DFT results

Compound; Symmetry; System; Method; Result; lab value
Sc4RhPt3 intermetallic; No. 229; -; r2SCAN; magnetic moment per atom 0.00 Bohr magnetons per atom; -
Tc3N2 (technetium nitride); No. 166; -; r2SCAN; compression modulus 370 GPa; -
S3SbSc; No. 62; -; r2SCANh; "high-frequency dielectric constant 8.63; min. optical phonon freq. (Γ point) 60 cm-1; highest Γ-point phonon frequency including LO–TO splitting 387 cm-1"; -
Fe2Co intermetallic; No. 139; -; Meep, on r2SCAN; "extinction ratio of the wire grid at 193 nm 7.3 dB; wire grid polarizer transmission (193 nm) 21 %"; -
TaPdPt2 intermetallic; No. 139; (114) slab; r2SCAN; work function 4.63 eV; -
SmNiB4 (samarium nickel boride); No. 55; (101) slab, spin polarisation off; r2SCAN; work function 3.56 eV; -
LiGaO2; I-42d; temperature: 300; r2SCAN; phonon thermal conductivity along the c axis at room temperature from r2SCAN Boltzmann transport calculations 32.27 W m-1 K-1; LiGaO2 (Pna21): thermal conductivity 17 W/(m K) (single crystal, 295 K, 3-omega)
YAl2N3 (yttrium aluminum nitride); No. 36; -; r2SCAN; "maximum electromechanical coupling coefficient k_t² 6.0 %; piezoelectric charge coefficient d33 along the direction of its maximum 8.9 pC/N; maximum longitudinal piezoelectric stress coefficient 1.66 C/m2; highest e31,f of a substrate-clamped film 1.56 C/m2; piezoelectric voltage coefficient g33 along the direction of its maximum 53.0 mV m/N; maximum piezoelectric energy-harvesting FOM (e31,f)²/(ε_0ε_r) 15.7 GPa"; -